Calculated properties

UO in Fm-3m by revPBE -> spin moment of U 1.65 μB
Ti4O7 in P-1 by HSE06 hybrid DFT -> volume 10.7 Å³/atom; vs measured: volume 10.60 Å³/atom (diffraction)
barium silver tin sulfide (BaAg<sub>2</sub>SnS<sub>4</sub>) in #23 by B3LYP -> volume 27.6 Å³/atom; vs measured: volume 24.78 Å³/atom (diffraction)
ErPO4 in I41/amd by PBE0 -> formation energy -3.22 eV/atom; vs measured: formation enthalpy -1985 kJ/mol (powder, 298 K, oxide-melt drop solution calorimetry)
EuCdGeS4 in Ama2 by r2SCAN meta-GGA -> volume 24.0 Å³/atom
RbSc(SeO<sub>3</sub>)<sub>2</sub> in #186 by AM05 -> volume 17.4 Å³/atom; vs measured: volume 16.57 Å³/atom (298 K, diffraction)
EuIrGe3 in I4mm by DFT (PBEsol) -> spin moment of Eu 6.67 μB
iridarsenite (iridium diarsenide), on the r2SCAN structure by TASK -> calculated band gap 0.97 eV; vs measured: optical gap 1.0 eV (arsenopyrite type, powder, 298 K, approximate value, diffuse reflectance)
FeB-type YPt by HSE06 hybrid DFT -> lattice constant a 7.230 Å, lattice constant b 4.378 Å, lattice constant c 5.626 Å
rock-salt MnO in Fm-3m by LAK -> volume 11.1 Å³/atom; vs measured: volume 10.97 Å³/atom (diffraction)
SeO<sub>2</sub> (selenium(IV) oxide) in #135 by BEEF-vdW, with its ensemble's spread -> formation energy -0.65 eV/atom; vs measured: formation enthalpy -225.35 kJ/mol (298 K)
B2 cesium bromide by RPBE (remark: of the electrons alone, at long wavelengths) -> refractive index 1.63, birefringence 0.000; vs measured: refractive index 1.663 (at 10600 nm)
wolframite-type magnesium molybdate by PBE0 -> electronic permittivity 4.15
orthorhombic NGO by HSE06 hybrid DFT -> formation energy -2.76 eV/atom
intermetallic CaMg<sub>2</sub>Bi<sub>2</sub> in #164, on the r2SCAN+rVV10 structure by G₀W₀@r²SCAN -> calculated band gap 1.52 eV
dimorphite (tetraarsenic trisulfide) in #62 by PBE+D3 -> isotropic shear modulus 7.27 GPa, isotropic Young's modulus 18.2 GPa, isotropic Poisson's ratio 0.252, elastic constant C11 22.0 GPa, elastic constant C12 8.6 GPa, elastic constant C13 7.7 GPa
spinel tin(IV) nitride in #227 by revPBE -> bulk modulus 151 GPa; vs measured: bulk modulus 149 GPa (γ, spinel, equation of state)
perovskite YTiO<sub>3</sub> in #62 by PBE0 (remark: the highest of several in any direction) -> LO phonon at Γ 697 cm⁻¹
alpha-Sm in R-3m by r²SCAN+rVV10 -> volume 33.6 Å³/atom; vs measured: volume 33.12 Å³/atom (diffraction)
BaZnOS (barium zinc oxysulfide) in #63 by BLYP -> volume 21.1 Å³/atom; vs measured: volume 19.47 Å³/atom (240 K, diffraction)
B1 rubidium fluoride, on the r2SCAN structure by r²SCAN with independent particles and G0W0's gap, at long wavelengths -> refractive index 1.39, birefringence 0.000; vs measured: refractive index 1.346 (at 10000 nm)
BaTi<sub>5</sub>O<sub>11</sub> (barium pentatitanate) in #14 by r2SCAN meta-GGA -> volume 11.9 Å³/atom; vs measured: volume 11.77 Å³/atom (diffraction)
rock-salt europium(II) sulfide by revPBE -> longitudinal speed of sound 4.01 km/s, transverse speed of sound 2.48 km/s, Debye temperature 272 K; vs measured: Debye temperature 276 K (NaCl type, from elastic constants)
Ni2TiSn in Fm-3m by RPBE -> formation energy -0.40 eV/atom; vs measured: formation enthalpy -187 kJ/mol, or -0.485 eV/atom (298 K, direct reaction calorimetry)